Relaxed structures from a DFT study of As on O's site in YOF (R-3m)

They can include metastable forms and reference structures, such as a clean host or a free molecule. Learned potentials proposed many of the starting structures, and made any amorphous part.

A periodic cell (AsF22O21Y22, net moment 1 μB), relaxed in DD-RSH-CAM with forces of up to 0.13 eV/Å left:
66
Lattice="7.5924 -6.5752 0 -7.5924 -2.1917 6.2998 -1.8981 -7.6711 -6.2998" pbc="T T T"
Y 1.841 -9.782 -4.554
Y 3.467 -12.869 -4.525
As -1.924 -7.685 -4.451
O -0.035 -11.057 -4.025
O 3.736 -10.807 -3.967
O -1.923 -9.808 -2.387
O -0.016 -13.17 -2.289
O 5.702 -9.867 -2.291
O -5.673 -9.824 -2.303
O 1.795 -9.824 -2.339
O -3.88 -6.506 -2.295
O 0.037 -6.523 -2.303
Y -0.039 -10.937 -1.768
Y -5.701 -7.654 -1.751
Y 0.019 -4.362 -1.769
Y -3.784 -10.968 -1.723
Y 3.754 -10.907 -1.721
Y 1.894 -7.656 -1.723
Y 5.711 -7.684 -1.699
Y -1.91 -7.619 -1.66
F -5.553 -12.089 -0.813
F 3.621 -8.825 -0.77
F 1.855 -11.976 -0.694
F -1.896 -11.888 -0.75
F -3.744 -8.746 -0.707
F -0.06 -8.724 -0.694
F -1.957 -5.513 -0.708
F 1.931 -5.497 -0.687
F 0.11 -2.305 -0.672
F -7.534 -8.702 -0.626
F -7.271 -11.019 0.493
F 5.551 -8.211 0.483
F -1.956 -13.951 0.561
F -5.557 -7.58 0.627
F -0.05 -4.588 0.626
F 3.688 -4.266 0.648
F -3.79 -10.909 0.696
F 0.006 -10.907 0.692
F -1.895 -7.679 0.698
F 1.87 -7.697 0.693
F -3.797 -4.391 0.69
Y -1.895 -12.01 1.74
Y 3.803 -8.796 1.75
Y -7.264 -8.548 1.734
Y 1.842 -5.56 1.747
Y -5.643 -5.408 1.732
Y -0.084 -2.606 1.673
Y -3.713 -8.778 1.769
Y 0.028 -8.796 1.773
Y -1.92 -5.588 1.794
O 1.917 -9.853 2.306
O -5.602 -9.798 2.319
O -1.861 -9.85 2.316
O -3.792 -6.596 2.315
O -0.001 -6.639 2.322
O 3.739 -6.576 2.255
O -7.528 -6.471 2.284
O -1.958 -3.459 2.367
O -3.752 -8.78 4.02
O -1.85 -5.582 4.035
O -5.652 -5.479 3.99
O 0.025 -8.796 4.062
Y -3.782 -6.589 4.565
Y 0.016 -6.604 4.611
Y -5.647 -3.302 4.585
F -1.97 -7.752 5.746

A periodic cell (AsF22O21Y22, charge -1), relaxed in DD-RSH-CAM with forces of up to 0.12 eV/Å left:
66
Lattice="7.5924 -6.5752 0 -7.5924 -2.1917 6.2998 -1.8981 -7.6711 -6.2998" pbc="T T T"
F 0.094 -9.435 -5.84
Y 1.866 -9.833 -4.554
Y 3.409 -13.056 -4.534
As -1.894 -7.636 -4.544
O 3.753 -10.93 -4.053
O 1.939 -7.628 -4.023
O 0.037 -11.14 -3.884
O -5.67 -9.89 -2.321
O -1.872 -9.88 -2.315
O 5.633 -9.87 -2.317
O 1.834 -9.843 -2.34
O -3.916 -6.554 -2.274
O 0.049 -6.496 -2.268
O -0.051 -13.224 -2.178
Y 3.749 -10.957 -1.768
Y -3.772 -10.944 -1.772
Y -1.904 -7.657 -1.809
Y -0.019 -10.979 -1.682
Y -5.717 -7.706 -1.686
Y 1.886 -7.663 -1.734
Y 5.683 -7.687 -1.687
Y -0.008 -4.349 -1.699
F 3.641 -8.899 -0.763
F -5.468 -12.069 -0.721
F 1.858 -11.965 -0.651
F -1.989 -11.889 -0.719
F -3.775 -8.773 -0.704
F -0.034 -8.731 -0.688
F -1.947 -5.491 -0.718
F 1.916 -5.498 -0.685
F -7.331 -8.937 -0.554
F -0.229 -2.319 -0.616
F -1.356 -13.805 0.479
F 5.098 -7.491 0.471
F -0.02 -10.914 0.714
F -1.92 -7.665 0.724
F 1.866 -7.693 0.686
F -5.561 -7.527 0.682
F 0 -4.56 0.683
F -3.802 -4.401 0.718
F 3.636 -4.345 0.673
F -3.775 -10.892 0.769
Y -1.902 -12.018 1.747
Y 3.781 -8.777 1.74
Y -3.736 -8.765 1.774
Y -0.008 -8.776 1.782
Y -7.319 -8.456 1.778
Y 1.82 -5.581 1.81
Y -1.931 -5.533 1.751
Y -5.645 -5.38 1.794
Y 0.09 -2.539 1.757
O -1.913 -3.331 2.241
O -1.874 -9.835 2.337
O 1.884 -9.83 2.325
O -0.031 -6.634 2.342
O -3.804 -6.563 2.351
O 3.629 -6.615 2.398
O -7.501 -6.385 2.413
O -3.775 -8.763 4.03
O -1.862 -5.476 3.954
O 0.006 -8.781 4.084
O -5.658 -5.422 4.083
Y -0.04 -6.582 4.642
Y -3.789 -6.544 4.588
Y -5.668 -3.267 4.622
F -1.925 -7.444 5.683

A periodic cell (AsF22O21Y22, net moment 1 μB), relaxed in HSE06:
66
Lattice="7.5924 -6.5752 0 -7.5924 -2.1917 6.2998 -1.8981 -7.6711 -6.2998" pbc="T T T"
F 0.109 -9.2 -5.794
Y 1.859 -9.81 -4.574
Y 3.415 -12.986 -4.54
As -1.893 -7.649 -4.47
O 0.01 -11.126 -3.954
O 3.745 -10.899 -4.031
O -1.88 -9.79 -2.397
O 1.822 -9.836 -2.36
O -5.668 -9.866 -2.32
O 5.664 -9.873 -2.322
O -3.875 -6.563 -2.302
O 0.026 -6.52 -2.303
O -0.035 -13.214 -2.22
Y -3.769 -10.946 -1.77
Y 3.754 -10.935 -1.766
Y -0.013 -10.959 -1.739
Y -5.71 -7.697 -1.725
Y 1.895 -7.667 -1.741
Y 5.691 -7.693 -1.71
Y -1.901 -7.624 -1.675
Y 0.007 -4.351 -1.746
F -5.508 -12.066 -0.753
F 3.643 -8.866 -0.786
F 1.881 -11.969 -0.697
F -1.929 -11.866 -0.746
F -3.757 -8.781 -0.704
F -0.038 -8.733 -0.691
F -1.954 -5.487 -0.721
F 1.91 -5.508 -0.709
F -0.099 -2.294 -0.667
F -7.454 -8.875 -0.582
F -1.641 -13.939 0.536
F 5.353 -7.766 0.509
F -5.558 -7.545 0.633
F -0.022 -4.581 0.635
F 3.645 -4.322 0.637
F -3.781 -10.915 0.733
F 0.008 -10.923 0.689
F -1.908 -7.665 0.677
F 1.879 -7.704 0.673
F -3.787 -4.388 0.7
Y -1.901 -12.018 1.731
Y 3.802 -8.79 1.733
Y 0.051 -2.572 1.677
Y -3.724 -8.774 1.765
Y 0.017 -8.797 1.771
Y -7.286 -8.479 1.756
Y 1.822 -5.587 1.774
Y -1.926 -5.548 1.766
Y -5.636 -5.389 1.753
O -5.638 -9.809 2.273
O -1.866 -9.842 2.307
O 1.905 -9.842 2.311
O -3.797 -6.581 2.322
O -0.028 -6.644 2.322
O 3.672 -6.603 2.325
O -7.507 -6.418 2.342
O -1.904 -3.377 2.28
O -3.763 -8.769 4.021
O -1.854 -5.518 3.989
O -5.653 -5.449 4.041
O 0.015 -8.795 4.069
Y -3.783 -6.565 4.567
Y -0.014 -6.608 4.611
Y -5.657 -3.287 4.593
F -1.902 -7.588 5.716

A periodic cell (AsF22O21Y22, charge +5), relaxed in r2SCAN with forces of up to 0.30 eV/Å left:
66
Lattice="7.5924 -6.5752 0 -7.5924 -2.1917 6.2998 -1.8981 -7.6711 -6.2998" pbc="T T T"
F 0.001 -8.848 -5.682
Y 3.601 -13.158 -4.574
Y 1.895 -9.92 -4.587
Y -1.933 -9.963 -4.536
O 3.833 -10.891 -4.151
F -1.81 -7.727 -4.207
O 0.002 -10.943 -4.019
O 1.969 -7.711 -3.904
As -1.572 -5.284 -3.45
O 5.931 -10.29 -2.559
O -0.21 -6.195 -2.611
O 0.005 -13.109 -2.305
O -5.736 -9.856 -2.296
O 1.93 -9.909 -2.278
O -1.929 -9.79 -2.303
O -3.793 -6.599 -2.32
Y -3.864 -10.954 -1.774
Y 0.002 -10.94 -1.777
Y 3.702 -11.009 -1.677
Y 2.1 -7.76 -1.665
Y -5.729 -7.672 -1.745
Y 5.769 -7.436 -1.646
Y -1.999 -7.733 -1.535
Y 0.165 -4.309 -1.337
F 4.04 -8.839 -0.897
F 0.045 -8.493 -0.845
F -5.744 -12.069 -0.717
F -1.963 -12.074 -0.745
F 1.872 -12.084 -0.68
F -7.683 -8.735 -0.709
F -3.838 -8.705 -0.668
F 1.822 -5.606 -0.669
F -0.118 -2.177 -0.673
F -1.862 -5.507 -0.61
F -3.913 -10.803 0.608
F -0.063 -10.821 0.61
F 2.012 -7.774 0.647
F -3.838 -4.359 0.637
F 3.766 -4.439 0.634
F -5.681 -7.687 0.722
F -1.905 -7.739 0.724
F 5.679 -7.614 0.75
F 0.019 -4.37 0.825
Y -2.065 -11.675 1.442
Y -7.282 -9.015 1.444
O -0.497 -13.393 1.563
Y -5.684 -5.43 1.649
Y 3.798 -8.783 1.749
Y 0.051 -8.725 1.723
Y -3.776 -8.672 1.807
Y -1.935 -5.484 1.754
Y 1.913 -5.496 1.761
O 0.011 -6.563 2.23
O 1.896 -9.903 2.265
O 3.758 -6.588 2.318
O -3.853 -6.511 2.274
O -1.917 -3.301 2.283
O -1.916 -9.803 2.408
O -5.825 -5.537 3.931
O 0.045 -8.726 3.961
O -1.923 -5.491 3.99
O -3.726 -8.651 4.104
Y 0.02 -6.517 4.435
Y -3.815 -6.485 4.543
Y -5.707 -3.289 4.484
F -1.57 -7.549 5.803

A periodic cell (AsF22O21Y22, net moment 1 μB), relaxed in DD-RSH-CAM with forces of up to 0.16 eV/Å left:
66
Lattice="7.5924 -6.5752 0 -7.5924 -2.1917 6.2998 -1.8981 -7.6711 -6.2998" pbc="T T T"
F 0.09 -9.304 -5.815
Y 1.861 -9.809 -4.578
Y 3.396 -12.991 -4.538
As -1.892 -7.643 -4.511
O 3.739 -10.907 -4.036
O 0.013 -11.151 -3.935
O -1.869 -9.788 -2.394
O 1.815 -9.832 -2.369
O -5.662 -9.869 -2.326
O 5.657 -9.875 -2.332
O -3.878 -6.567 -2.303
O 0.018 -6.516 -2.307
O -0.037 -13.23 -2.207
Y -3.763 -10.943 -1.776
Y 3.749 -10.937 -1.769
Y -0.01 -10.964 -1.732
Y -5.71 -7.705 -1.72
Y 1.893 -7.665 -1.742
Y 5.688 -7.701 -1.712
Y -1.9 -7.631 -1.666
Y 0.006 -4.347 -1.74
F -5.487 -12.062 -0.752
F 3.626 -8.88 -0.801
F 1.886 -11.955 -0.695
F -1.936 -11.843 -0.746
F -3.758 -8.786 -0.705
F -0.038 -8.726 -0.685
F -1.957 -5.49 -0.723
F 1.909 -5.511 -0.713
F -0.141 -2.316 -0.657
F -7.418 -8.907 -0.567
F -1.57 -13.897 0.507
F 5.289 -7.726 0.481
F -5.561 -7.532 0.635
F -0.015 -4.587 0.644
F 3.643 -4.323 0.639
F 0.011 -10.918 0.694
F -1.917 -7.663 0.676
F 1.88 -7.702 0.674
F -3.788 -4.384 0.71
F -3.779 -10.911 0.75
Y -1.9 -12.016 1.726
Y 3.804 -8.789 1.732
Y 0.076 -2.587 1.682
Y -3.723 -8.772 1.768
Y 0.02 -8.799 1.774
Y -7.282 -8.455 1.756
Y 1.816 -5.598 1.781
Y -1.927 -5.544 1.764
Y -5.631 -5.383 1.759
O -5.644 -9.801 2.266
O -1.863 -9.839 2.307
O 1.907 -9.84 2.315
O -0.031 -6.65 2.324
O -3.795 -6.577 2.326
O 3.66 -6.602 2.336
O -1.892 -3.37 2.272
O -7.498 -6.405 2.356
O -3.763 -8.769 4.018
O -1.851 -5.512 3.979
O -5.649 -5.442 4.048
O 0.016 -8.798 4.079
Y -3.781 -6.56 4.572
Y -0.021 -6.607 4.613
Y -5.652 -3.286 4.597
F -1.905 -7.55 5.72

A periodic cell (AsF22O21Y22, charge +2, atomic moments summing to 0.9 μB), relaxed in r2SCAN with forces of up to 0.20 eV/Å left:
66
Lattice="7.5924 -6.5752 0 -7.5924 -2.1917 6.2998 -1.8981 -7.6711 -6.2998" pbc="T T T"
F -0.224 -8.637 -5.435
Y 3.599 -12.928 -4.816
Y 1.864 -9.794 -4.581
O 0.024 -11.026 -4.061
O 3.74 -10.884 -4.079
O 1.919 -7.635 -4.015
As -3.201 -8.391 -3.131
O -3.697 -6.542 -2.46
O -1.819 -9.849 -2.362
O -0.057 -6.617 -2.382
O 0.033 -13.178 -2.294
O -5.752 -9.89 -2.278
O 1.877 -9.853 -2.318
O 5.693 -9.888 -2.328
Y 0.048 -11.014 -1.76
Y 3.796 -10.913 -1.769
Y -5.675 -7.704 -1.759
Y 5.698 -7.687 -1.757
Y 0.016 -4.379 -1.826
Y -3.822 -10.913 -1.711
Y 1.946 -7.673 -1.738
Y -1.645 -7.561 -1.284
F 1.984 -12.084 -0.761
F 1.852 -5.516 -0.756
F -1.88 -12.099 -0.667
F 3.777 -8.79 -0.73
F -7.573 -8.747 -0.681
F 0.043 -2.274 -0.729
F -5.805 -11.977 -0.629
F 0.068 -8.771 -0.613
F -1.919 -5.457 -0.635
F -3.707 -8.664 -0.5
F 5.711 -7.675 0.515
F 0.047 -10.966 0.638
F -3.8 -10.94 0.648
F 0 -4.499 0.624
F 3.705 -4.334 0.584
F 1.918 -7.676 0.688
F -5.692 -7.648 0.666
F -3.787 -4.361 0.676
F -1.905 -14.467 0.826
F -1.821 -7.651 0.886
Y 0.08 -2.467 1.532
Y -1.889 -12.025 1.701
Y -7.456 -8.665 1.665
Y 3.843 -8.748 1.72
Y 1.877 -5.544 1.712
Y -5.662 -5.44 1.688
Y -3.767 -8.774 1.771
Y 0.052 -8.793 1.8
Y -1.922 -5.47 1.815
O -7.574 -6.545 2.234
O 3.788 -6.516 2.223
O -1.868 -9.89 2.275
O 1.932 -9.849 2.293
O -3.805 -6.573 2.278
O 0.005 -6.575 2.346
O -1.853 -3.314 2.258
O -3.775 -8.767 4.022
O -0.001 -8.772 4.036
O -5.703 -5.472 3.96
O -1.934 -5.421 4.052
Y -3.838 -6.55 4.519
Y -5.705 -3.286 4.548
Y 0.01 -6.567 4.561
F -1.914 -7.598 5.546

A periodic cell (AsF22O21Y22, atomic moments summing to 0.7 μB), relaxed in r2SCAN with forces of up to 0.11 eV/Å left:
66
Lattice="7.5924 -6.5752 0 -7.5924 -2.1917 6.2998 -1.8981 -7.6711 -6.2998" pbc="T T T"
Y 1.843 -9.773 -4.561
Y 3.499 -12.859 -4.529
As -1.937 -7.722 -4.443
O -0.024 -11.025 -4.053
O 3.745 -10.789 -3.96
O 2.007 -7.605 -3.967
O -1.929 -9.806 -2.392
O -0.008 -13.146 -2.305
O 5.719 -9.86 -2.278
O -5.687 -9.821 -2.291
O 1.806 -9.827 -2.324
O -3.876 -6.496 -2.283
O 0.034 -6.538 -2.301
Y -0.035 -10.927 -1.769
Y 0.022 -4.371 -1.773
Y -3.799 -10.97 -1.709
Y 3.763 -10.891 -1.707
Y -5.703 -7.65 -1.749
Y 1.899 -7.655 -1.715
Y 5.718 -7.679 -1.696
Y -1.913 -7.607 -1.668
F -5.586 -12.101 -0.796
F 1.853 -11.983 -0.693
F -1.891 -11.913 -0.735
F -3.751 -8.754 -0.702
F 3.632 -8.803 -0.735
F -0.053 -8.736 -0.689
F -1.949 -5.497 -0.703
F 1.925 -5.487 -0.687
F 0.171 -2.283 -0.662
F -7.571 -8.646 -0.638
F -7.205 -10.852 0.502
F -1.996 -1.705 0.474
F -2.017 -14.009 0.592
F -5.55 -7.592 0.615
F -0.053 -4.596 0.609
F 3.689 -4.265 0.644
F -3.796 -10.925 0.683
F 0.01 -10.921 0.681
F -1.884 -7.684 0.689
F 1.87 -7.687 0.686
F -3.787 -4.398 0.678
Y -1.889 -12.017 1.733
Y 3.804 -8.79 1.741
Y -7.277 -8.599 1.711
Y 1.855 -5.548 1.73
Y -5.651 -5.424 1.715
Y -0.11 -2.611 1.66
Y -3.711 -8.78 1.756
Y 0.03 -8.789 1.754
Y -1.926 -5.595 1.78
O 3.76 -6.576 2.237
O -1.856 -9.855 2.307
O 1.92 -9.855 2.294
O -3.797 -6.603 2.305
O -0.001 -6.627 2.317
O -7.54 -6.497 2.259
O -1.98 -3.471 2.381
O -3.746 -8.781 4.026
O -5.656 -5.483 3.977
O 0.027 -8.79 4.059
O -1.858 -5.587 4.052
Y -3.786 -6.596 4.57
Y 0.022 -6.598 4.61
Y -5.655 -3.301 4.584
F -1.969 -7.789 5.758
